DFT results

Within r²SCAN+rVV10 with independent particles and HSE06's gap, at long wavelengths, monoclinic LuScW₂N₆ (Pc) (gap: HSE06, wavelength: 800, thickness: 500) is found to have a static refractive index in the independent-particle approximation of 3.37 and an IPA birefringence Δn(0) in the static limit of 0.146.
Within r²SCAN+D4 with independent particles and HSE06's gap, at long wavelengths, tetragonal WSBr₄ (I4) (gap: HSE06, wavelength: 589, thickness: 500) is found to have a static refractive index in the independent-particle approximation of 2.31 and an IPA birefringence Δn(0) in the static limit of 0.078.
trigonal Cs₃Sn₂Br₉ (P3m1) (gap: HSE06, wavelength: 589, thickness: 50) was studied in r²SCAN with independent particles and HSE06's gap, at long wavelengths, where its static refractive index in the independent-particle approximation equals 2.12 and its IPA birefringence Δn(0) in the static limit equals 0.037.
Na2WO4 (C2/c) (gap: HSE06, wavelength: 278, thickness: 500) was studied in r²SCAN+rVV10 with independent particles and HSE06's gap, at long wavelengths, where its static refractive index in the independent-particle approximation equals 1.90 and its IPA birefringence Δn(0) in the static limit equals 0.086. When Na2WO4 (Fd-3m) is measured, the refractive index is 1.679 (powder, at 589 nm, grain immersion).
rhombohedral LiGeBr₃ (R3̄) (gap: G0W0, wavelength: 589, thickness: 500) was studied in r²SCAN+rVV10 with independent particles and G0W0's gap, at long wavelengths, where its static refractive index in the independent-particle approximation equals 2.10 and its IPA birefringence Δn(0) in the static limit equals 0.005.
Within r²SCAN+rVV10 with independent particles and HSE06's gap, at long wavelengths, hexagonal BaSrTh₂N₄ (P6̄m2) (gap: HSE06, wavelength: 589, thickness: 500) is found to have a static refractive index in the independent-particle approximation of 2.63 and an IPA birefringence Δn(0) in the static limit of 0.043.
Within r²SCAN with independent particles and r²SCAN's gap, at long wavelengths, trigonal Na₂HfF₆ (P3̄1m) (gap: own, wavelength: 589, thickness: 500) is found to have a static refractive index in the independent-particle approximation of 1.46 and an IPA birefringence Δn(0) in the static limit of 0.004.
Within r²SCAN with independent particles and HSE06's gap, at long wavelengths, PdBr2 (P21/c) (gap: HSE06, wavelength: 589, thickness: 500) is found to have a static refractive index in the independent-particle approximation of 2.99 and an IPA birefringence Δn(0) in the static limit of 0.549.
Within r²SCAN+rVV10 with independent particles and HSE06's gap, at long wavelengths, hexagonal La2O2S (P-3m1) (gap: HSE06, wavelength: 532, thickness: 500) is found to have a static refractive index in the independent-particle approximation of 2.16 and an IPA birefringence Δn(0) in the static limit of 0.014. In the lab, La2O2S (P-3m1) shows a refractive index of 2.2 (hexagonal, single crystal).
Within r²SCAN with independent particles and HSE06's gap, at long wavelengths, rhombohedral Li₂Mg₂S₃ (R3̄m) (gap: HSE06, wavelength: 589, thickness: 500) is found to have a static refractive index in the independent-particle approximation of 2.15 and an IPA birefringence Δn(0) in the static limit of 0.003.
Within r²SCAN with independent particles and G0W0's gap, at long wavelengths, orthorhombic ScSBr (Pmmn) (gap: G0W0, wavelength: 589, thickness: 500) is found to have a static refractive index in the independent-particle approximation of 2.12 and an IPA birefringence Δn(0) in the static limit of 0.126.
Within r²SCAN+rVV10 with independent particles and HSE06's gap, at long wavelengths, orthorhombic CsRbS (Pnma) (gap: HSE06, wavelength: 589, thickness: 500) is found to have a static refractive index in the independent-particle approximation of 1.91 and an IPA birefringence Δn(0) in the static limit of 0.022.
orthorhombic Ba₃NbSb₂NTe (Pnma) (gap: HSE06, wavelength: 589, thickness: 100) was studied in r²SCAN with independent particles and HSE06's gap, at long wavelengths, where its static refractive index in the independent-particle approximation equals 2.82 and its IPA birefringence Δn(0) in the static limit equals 0.367.
cubic Ra₂MgCl₆ (Fm3̄m) (gap: HSE06, wavelength: 589, thickness: 500) was studied in r²SCAN+rVV10 with independent particles and HSE06's gap, at long wavelengths, where its static refractive index in the independent-particle approximation equals 1.81 and its IPA birefringence Δn(0) in the static limit equals 0.000.
Within r²SCAN+rVV10 with independent particles and HSE06's gap, at long wavelengths, GaS (C2/m) (gap: HSE06, wavelength: 589, thickness: 500) is found to have a static refractive index in the independent-particle approximation of 2.44 and an IPA birefringence Δn(0) in the static limit of 0.200. When GaS (P63/mmc) is measured, the refractive index is 2.715 (at 633 nm).
orthorhombic TiOBr₂ (Imm2) (gap: HSE06, wavelength: 589, thickness: 500) was studied in r²SCAN with independent particles and HSE06's gap, at long wavelengths, where its static refractive index in the independent-particle approximation equals 2.18 and its IPA birefringence Δn(0) in the static limit equals 0.156.
CsNb2HO5 (Pna21) (gap: HSE06, wavelength: 589, thickness: 500) was studied in r²SCAN with independent particles and HSE06's gap, at long wavelengths, where its static refractive index in the independent-particle approximation equals 2.10 and its IPA birefringence Δn(0) in the static limit equals 0.043.
orthorhombic BiSBr (Pnma) (gap: own, wavelength: 589, thickness: 500) was studied in PBE+D3 with independent particles and PBE+D3's gap, at long wavelengths, where its static refractive index in the independent-particle approximation equals 2.97 and its IPA birefringence Δn(0) in the static limit equals 0.274.
Within r²SCAN+rVV10 with independent particles and HSE06's gap, at long wavelengths, triclinic SiP₂OF₂ (P1) (gap: HSE06, wavelength: 589, thickness: 500) is found to have a static refractive index in the independent-particle approximation of 2.20 and an IPA birefringence Δn(0) in the static limit of 0.594.
shannonite Pb₂O(CO₃) (gap: HSE06, wavelength: 589, thickness: 500) was studied in r²SCAN+rVV10 with independent particles and HSE06's gap, at long wavelengths, where its static refractive index in the independent-particle approximation equals 2.09 and its IPA birefringence Δn(0) in the static limit equals 0.135.
NaCaCuO2 (I4mm) (gap: HSE06, wavelength: 589, thickness: 500) was studied in r²SCAN with independent particles and HSE06's gap, at long wavelengths, where its static refractive index in the independent-particle approximation equals 1.98 and its IPA birefringence Δn(0) in the static limit equals 0.014.
Within r²SCAN+rVV10 with independent particles and HSE06's gap, at long wavelengths, cubic Ge₂₃Si₄ (Fd3̄m) (gap: HSE06, wavelength: 589, thickness: 500) is found to have a static refractive index in the independent-particle approximation of 3.75 and an IPA birefringence Δn(0) in the static limit of 0.000.
Within r²SCAN with independent particles and HSE06's gap, at long wavelengths, cubic BiScKr₂F₆ (Fm3̄m) (gap: HSE06, wavelength: 193, thickness: 500) is found to have a static refractive index in the independent-particle approximation of 1.67 and an IPA birefringence Δn(0) in the static limit of 0.000.
orthorhombic Ca(N₃)₂ (Ccce) (gap: HSE06, wavelength: 546, thickness: 500) was studied in r²SCAN with independent particles and HSE06's gap, at long wavelengths, where its static refractive index in the independent-particle approximation equals 1.91 and its IPA birefringence Δn(0) in the static limit equals 0.919.
trigonal InGa₃SeS₃ (P3m1) (gap: own, wavelength: 589, thickness: 500) was studied in r²SCAN with independent particles and vdW-DF-cx's gap, at long wavelengths, where its static refractive index in the independent-particle approximation equals 2.79 and its IPA birefringence Δn(0) in the static limit equals 0.080.
Within r²SCAN+rVV10 with independent particles and HSE06's gap, at long wavelengths, monoclinic IrSi₃As₃ (Cm) (gap: HSE06, wavelength: 589, thickness: 500) is found to have a static refractive index in the independent-particle approximation of 3.75 and an IPA birefringence Δn(0) in the static limit of 0.243.
CaLa2GeBr4 (P-3m1) (gap: G0W0, wavelength: 1064, thickness: 500) was studied in r²SCAN+rVV10 with independent particles and G0W0's gap, at long wavelengths, where its static refractive index in the independent-particle approximation equals 2.82 and its IPA birefringence Δn(0) in the static limit equals 0.610.
tetragonal Sr(PF₆)Cl (P4/nmm) (gap: G0W0, wavelength: 157, thickness: 500) was studied in r²SCAN with independent particles and G0W0's gap, at long wavelengths, where its static refractive index in the independent-particle approximation equals 1.44 and its IPA birefringence Δn(0) in the static limit equals 0.014.
rhombohedral AsPSe₃ (R3) (gap: HSE06, wavelength: 589, thickness: 50) was studied in r²SCAN with independent particles and HSE06's gap, at long wavelengths, where its static refractive index in the independent-particle approximation equals 3.80 and its IPA birefringence Δn(0) in the static limit equals 0.402.
orthorhombic Li₃AgS₂ (Ibam) (gap: HSE06, wavelength: 589, thickness: 500) was studied in r²SCAN+rVV10 with independent particles and HSE06's gap, at long wavelengths, where its static refractive index in the independent-particle approximation equals 2.18 and its IPA birefringence Δn(0) in the static limit equals 0.014.
tetragonal KAlH₂F₂ (P4/mmm) (gap: HSE06, wavelength: 589, thickness: 500) was studied in r²SCAN+rVV10 with independent particles and HSE06's gap, at long wavelengths, where its static refractive index in the independent-particle approximation equals 1.52 and its IPA birefringence Δn(0) in the static limit equals 0.031.
Within r²SCAN with independent particles and G0W0's gap, at long wavelengths, monoclinic AgNbMoO₆ (P2₁) (gap: G0W0, wavelength: 589, thickness: 500) is found to have a static refractive index in the independent-particle approximation of 2.37 and an IPA birefringence Δn(0) in the static limit of 0.132.